First-principles data

Crystal, Space group, System, Method, Result, experiment
Ruddlesden-Popper strontium orthostannate, "I4/mmm, No. 139", -0.8% (110) biaxial strain, HSE06@PBE, calculated band gap 4.57 eV, "unstrained Sr2SnO4 (Cmce): optical gap = 4.6 eV (roughly, at an unstated temperature, by optical absorption)"
Sn₃ZnO₄, "P4mm, No. 99", in the unit cell of CdSn₃O₄, optB88-vdW, hole mass (harmonic mean over directions) 1.213 m_e, -
NbTiCN, P3m1, -, LDA, calculated band gap 0.00 eV, -
Au₂BaO₄, "I4₁/a, No. 88", -, MACE-MPA-0 (machine-learned potential), energy of formation -1.20 eV per atom, -